Computed values

Al2Ag2S3Se (C2), Cl_S (site 1 of 2), 1 out of 12 by optB88-vdW -> computed largest energy gap near the Fermi level 1.686 eV, computed energy gap between occupied and unoccupied states 0.000 eV
CuAuF6 (R-3) by HSE (remark: doubtful) -> computed largest energy gap near the Fermi level 0.329 eV, computed energy gap between occupied and unoccupied states 0.329 eV
SnGeSi4N8 (I-4), neutral Ge_i, supercell size: 28 atoms by evGW@r²SCAN -> computed largest energy gap near the Fermi level 1.529 eV, computed energy gap between occupied and unoccupied states 1.529 eV
Bi2Pb2S3Po2 (P-3m1), neutral Po_i, supercell size: 36 atoms by HSE -> computed largest energy gap near the Fermi level 0.342 eV, computed energy gap between occupied and unoccupied states 0.000 eV
2H-YCuO2 (P63/mmc), Ag substituting for Cu, 1 in 8 by r²SCAN -> computed largest energy gap near the Fermi level 2.886 eV, computed energy gap between occupied and unoccupied states 2.886 eV [measured: undoped YCuO2 (phase not stated): optical gap = 3.5 eV]
rhombohedral GaLaO3 (R-3c) by r²SCAN0 -> computed largest energy gap near the Fermi level 6.726 eV, computed energy gap between occupied and unoccupied states 6.726 eV [measured: GaLaO3 (Pnma): band gap = 4.4 eV]
Al2In5As4Sb3 (Cm), neutral As_Sb (next to 4 In), supercell size: 28 atoms by GW (G0W0@r²SCAN) -> computed largest energy gap near the Fermi level 0.402 eV, computed energy gap between occupied and unoccupied states 0.402 eV
AuLaSrSTe2 (Cmcm), neutral V_S, supercell size: 36 atoms by r²SCAN+D3(BJ)-ATM -> computed largest energy gap near the Fermi level 1.168 eV, computed energy gap between occupied and unoccupied states 1.168 eV
chalcopyrite CuBSe2, Cr_B, 1 out of 10 by r²SCAN+rVV10 -> computed largest energy gap near the Fermi level 1.147 eV, computed energy gap between occupied and unoccupied states 0.000 eV
wurtzstannite ZnCu2GeS4, Ga_Zn, 25% Ga doping by HSE -> computed largest energy gap near the Fermi level 1.270 eV, computed energy gap between occupied and unoccupied states 0.000 eV [measured: undoped ZnCu2GeS4 (wurtz-stannite, Pmn21): band gap = 2.25 eV (direct)]
BiSbSe3 (Pmn21) by HSE06+D3(BJ) -> computed largest energy gap near the Fermi level 1.237 eV, computed energy gap between occupied and unoccupied states 1.237 eV
C3NH5Br, I substituting for Br in a sheet, 25% I by HSE -> computed largest energy gap near the Fermi level 4.547 eV, computed energy gap between occupied and unoccupied states 4.547 eV
carlfriesite (CaTe3O8) by HSE -> computed largest energy gap near the Fermi level 3.899 eV, computed energy gap between occupied and unoccupied states 3.899 eV
Cd3ZnS4 (Pm) by DD-r²SCANH -> computed largest energy gap near the Fermi level 2.762 eV, computed energy gap between occupied and unoccupied states 2.762 eV
VSr3N3 (Cmcm), neutral v_Sr (site 2 of 2), supercell size: 28 atoms by HSE (remark: doubtful) -> computed largest energy gap near the Fermi level 0.631 eV
CaMg3O4 (Pmmm), S substituting for O (site 2 of 3), 1 in 16 by HSE -> computed largest energy gap near the Fermi level 5.293 eV, computed energy gap between occupied and unoccupied states 5.293 eV
B-Nb2O5, Ge_Nb, 1 out of 8 by GGA-PBEsol (remark: doubtful) -> computed largest energy gap near the Fermi level 2.445 eV [measured: undoped Nb2O5 (phase not stated): band gap = 3.41 eV]
KAl2NbO6 (C2/c), neutral Nb vacancy, 40-atom cell by vdW-DF2 -> computed largest energy gap near the Fermi level 2.727 eV, computed energy gap between occupied and unoccupied states 0.000 eV
Ge11Si (P-4m2), neutral Si-on-Ge antisite (site 3 of 6), 24-atom cell by HSEsol -> computed largest energy gap near the Fermi level 0.749 eV, computed energy gap between occupied and unoccupied states 0.749 eV
MgNb4O10 (P1) by GGA-PBEsol -> computed largest energy gap near the Fermi level 2.185 eV, computed energy gap between occupied and unoccupied states 0.240 eV
ordered Cs2S0.5Se0.5 (R-3m), Te_S, 1 out of 4 by HSE -> computed largest energy gap near the Fermi level 2.644 eV, computed energy gap between occupied and unoccupied states 2.644 eV
AlGaIn4N6 (R3), neutral V_N (next to 1 Ga and 3 In), supercell size: 24 atoms by r²SCAN+D3(BJ) -> computed largest energy gap near the Fermi level 1.237 eV, computed energy gap between occupied and unoccupied states 0.000 eV
K3NO3 (I4cm), S_O (6-fold site), 1 out of 12 by LDA -> computed largest energy gap near the Fermi level 1.604 eV, computed energy gap between occupied and unoccupied states 0.443 eV
Au2KCs3P2 (Pm), neutral F_i, supercell size: 32 atoms by r²SCAN -> computed largest energy gap near the Fermi level 0.984 eV, computed energy gap between occupied and unoccupied states 0.048 eV
BiSF (Pnma) by GW (G0W0@r²SCAN) -> computed largest energy gap near the Fermi level 2.796 eV, computed energy gap between occupied and unoccupied states 2.796 eV
beta-KP2BiSe6 by HSEsol -> computed largest energy gap near the Fermi level 2.588 eV, computed energy gap between occupied and unoccupied states 2.588 eV
Bi2KSbO6 (R3) by LDA -> computed largest energy gap near the Fermi level 2.541 eV, computed energy gap between occupied and unoccupied states 2.541 eV
VAg2KO4 (I-42m) by DD-RSH-CAM -> computed largest energy gap near the Fermi level 3.737 eV, computed energy gap between occupied and unoccupied states 3.737 eV
Ba2CoSi2O7 (C2/c) by HSE -> computed largest energy gap near the Fermi level 4.532 eV, computed energy gap between occupied and unoccupied states 4.532 eV, largest atomic spin magnetic moment 2.618 μ_B
HgCd2SeTe2 (P3m1), neutral V_Cd (next to 4 Se), supercell size: 36 atoms by r²SCAN0 (remark: doubtful: a hybrid seldom loses a moment, so this one has probably kept a false state from its start) -> computed largest energy gap near the Fermi level 1.069 eV, computed energy gap between occupied and unoccupied states 0.000 eV, total magnetization of the cell 0.000 μ_B, largest atomic spin magnetic moment 0.095 μ_B
ordered Mg0.5Cd0.5Se (Pmc21) by r²SCAN -> computed largest energy gap near the Fermi level 2.131 eV, computed energy gap between occupied and unoccupied states 2.131 eV
Zn3CdMg4O8 (P3m1), neutral Zn_Mg (site 4 of 4), supercell size: 48 atoms by GGA-PBEsol -> computed largest energy gap near the Fermi level 0.781 eV, computed energy gap between occupied and unoccupied states 0.781 eV